Simulation summary

When MgZnO2 (alloy, P63mc) is measured, the band gap is 4.5 eV (film). According to HSE06+D3(BJ)-ATM, monoclinic MgZnO$_2$ in Cm (+2% equibiaxial strain in (100), other strain components zero) has a theoretical band gap of 3.60 eV. At the PBE+D3 level, tetragonal InAlSb$_2$ in I-42d ((001)-plane biaxial strain: +1%) shows a theoretical band gap of 0.45 eV. According to HSE06, YScSi2O7 in C2 (+5.4% shear strain between [010] and [100]) has a theoretical band gap of 6.80 eV. Experimentally, unstrained PtBi2 (trigonal layered, P31m) has a band gap of 0 eV (metallic, no gap). According to PBE, trigonal platinum dibismuthide in P31m (-4.5% equibiaxial strain in (0001), other strain components zero) has a theoretical band gap of 0.00 eV.